PtRb2S2 (Immm), -1.2% uniaxial strain parallel to [100] by PBE -> lowest optical-branch frequency at the BZ center (negative for an imaginary mode) 53.61 cm⁻¹, average high-frequency dielectric constant 5.258, long-wavelength index of refraction (isotropic average) 2.293
NbSe2, free-standing 2D crystal, strained -2.4% along both in-plane axes by GFN1-xTB (tight binding) -> density of states within about 0.2 eV of the Fermi energy 1.677 states/eV per atom, strain energy E_s 4.809 meV atom⁻¹, average in-plane stress (tensile positive) -0.755 N/m
NiCo2Ir (P3m1) by MACE-MPA-0 (machine-learned potential) -> compression modulus 242 GPa
AlMg4Sb (R-3m) by PBEsol -> density 2.722 g cm⁻³, ⟨d_NN⟩ 2.804 angstrom, cell length a 4.688 angstrom, c lattice constant 23.65 angstrom, average nearest-neighbor distance at the 8-coordinate Al site 2.804 angstrom
Ni4CoNb3Si4 (Pm) by PBE (remark: doubtful: it includes the strain energy of another functional's geometry) -> ΔE_f -0.60 eV atom⁻¹
TiO2 (Fd-3m) by PBEsol -> volume per atom 12.1 Å^3/atom; vs expt.: TiO2 (P42/mnm): volume 10.38 Å³/atom (diffraction)
HfTiSi (P63/mmc) by PET-OMAD-S (machine-learned potential) -> volume per atom 16.4 Å^3/atom
Ni2Co2As3P (Pmm2), at 20 GPa by PBEsol -> volume per atom 12.0 Å^3/atom
AuCsO2 (P63/mmc) by PBEsol (remark: doubtful) -> ΔE_f -0.46 eV atom⁻¹
Al2YScO6 (P-3m1) by PBEsol (remark: without LO-TO splitting) -> maximum zone-center phonon frequency (no LO-TO splitting) 814 cm⁻¹
TiPO4 (Cmcm) by PBE+U (remark: doubtful) -> density of states within about 0.4 eV of the Fermi energy 0.113 states/eV per atom
Co2Rh3Ru (C2/m), (001) in-plane biaxial strain of +2.4%, no out-of-plane cell relaxation by SevenNet-l3i5 (machine-learned potential) -> strain energy E_s 22.84 meV atom⁻¹, avg. in-plane stress (+ = tension) 10.81 GPa